| Crystal | Space group | System | Method | Remark | Bulk modulus B0 [GPa] | measured |
|---|---|---|---|---|---|---|
| Al1 Ga1 P2 | P-4m2, No. 115 | - | r2SCAN+D3(BJ) | - | 93 | - |
| ST12 Ge | - | - | GFN1-xTB (tight binding) | - | 59 | bulk modulus = 76 GPa (Ge-III, st12, pressure derivative fixed at 5, compression) |
| brucite MgH2O2 | P-3m1 | - | r2SCAN+rVV10 | - | 64 | bulk modulus = 39.6 GPa (brucite (CdI2-type, trigonal), 300 K, synchrotron powder X-ray diffraction under pressure) |
| Co6 Mo1 Ti1 | P-6m2, No. 187 | - | SevenNet-l3i5 (machine-learned potential) | - | 212 | - |
| cubic Sr2MgWO6 | - | - | MACE-MPA-0 (machine-learned potential) | - | 129 | - |
| Bi2 Co1 Mn1 V2 | R3m, No. 160 | at the lattice parameters of V2MnCoSb2 | DFT (PBE) | - | 186 | - |
| Co4 Nb1 W1 | F-43m, No. 216 | - | MACE-MPA-0 (machine-learned potential) | - | 239 | - |
| GaSb | F-43m | on the lattice of InSb | PBE+D3(BJ) | - | 18 | unstrained GaSb (zincblende, F-43m): bulk modulus = 56 GPa |
| Ag2 Al1 Ga1 S4 | Aem2, No. 39 | - | PET-MAD-S 1.6 (machine-learned potential) | - | 59 | - |
| Re1 S1 Se1 | P6_3mc, No. 186 | - | PBE+D3(BJ) | - | 56 | - |
| rock salt ZrB | Fm-3m, No. 225 | - | DFT (PBE) | - | 161 | - |
| In1 Y1 Zn1 | Imma, No. 74 | - | PET-OMat-S (machine-learned potential) | - | 60 | - |
| Ba2 O6 Sn1 Ti1 | P4/mmm, No. 123 | - | MACE-MPA-0 (machine-learned potential) | - | 145 | - |
| Al1 Lu1 Pd1 Zn1 | F-43m, No. 216 | - | PW91 | - | 108 | - |
| Ge1 Pb3 Sn2 | Imm2, No. 44 | - | SevenNet-0 (machine-learned potential) | doubtful: it relaxed to a cell whose proportions differ from the given one's by over 8% | 31 | - |
| InScNAs | P3m1 | - | DFT (LDA) | - | 89 | - |